Computed values

crystal & symmetry & case & theory & calculated bandgap [eV] & lab value \\
\hline
ordered Al0.5Ga0.5Sb & No. 115 & - & PBE+D3(BJ) & 0.43 & - \\
TiNbRu2 & - & thin film exposing the (110) face, about 9 Å thick, with Pt for the outermost Ru & DFT-r2SCAN & 0.00 & - \\
TiO2 & No. 62 & (010) surface plane, 7.5 Å film & DFT-HSE06 & 4.80 & TiO2 (TiO2(B)): band gap 3.0 eV (n-type) \\
BiSbSeTe2 & No. 160 & 2D slab, 2 layers & revPBE+D3(BJ) & 0.49 & - \\
zinc-blende AlN & - & - & DFT-r2SCAN & 3.94 & band gap 5.34 eV (zincblende) \\
ordered Al0.75Ga0.25P0.25As0.75 & No. 6 & - & DFT-HSE06 & 1.96 & - \\
NaBaIn2GaP4 & P-42m & - & LDA (VWN) & 0.00 & - \\
GeSiO4 & Cmmm & - & DFT-PBE & 3.08 & - \\
ZrTa2C3 & P-3m1 & - & r2SCAN+SOC & 0.00 & - \\
RuPb2 & No. 136 & (100) surface plane, 10.1 Å film & DFT-PBEsol & 0.00 & - \\
Pb2SSe & R-3m & (11-20) surface, 8.6 Å film & DFT-HSE06 & 1.89 & bulk PbS0.5Se0.5 (alloy, Fm-3m): band gap 0.33 eV (300 K) \\
LiCuInGaO4 & No. 156 & - & HSEsol & 1.42 & - \\
3R-MoS2 & - & 2D slab, 3 layers & DFT (LDA) & 0.92 & - \\
SiGe3C4 & P-43m & - & GW (G0W0@PBE) & 2.41 & - \\
AlGa2As3 & No. 8 & - & DFT-PBEsol & 0.89 & - \\
γ-LiAlO2 & - & (001) surface plane, 7.8 Å film & PBE0@PBE & 6.22 & - \\
ordered LiZnAs0.5P0.5 & No. 115 & - & DFT-HSE06 & 1.60 & - \\
CdZnTe2 & R3m & - & PBEsol+D3(BJ) & 0.90 & - \\
Zn3Al2Si3N8 & No. 6 & - & PBE+D3 & 1.99 & - \\
Zn2SeS & P-4m2 & - & HSE06@PBE & 2.50 & - \\
Y3FeCu & No. 176 & - & DFT-PBE & 0.00 & - \\
Hf3W3BiSb & No. 146 & - & DFT-PBE & 0.00 & - \\
ordered Ga0.8Al0.2Sb & No. 44 & (100) surface plane, 6.5 Å film & DFT (LDA) & 0.00 & Ga0.8Al0.2Sb (alloy, F-43m): band gap 0.94 eV (300 K, cast ingot, p-type 8.6e17 to 2.8e18 cm-3, optical) \\
InCu3O2 & No. 3 & (100) surface plane, 4.6 Å film & PBE+U & 1.19 & - \\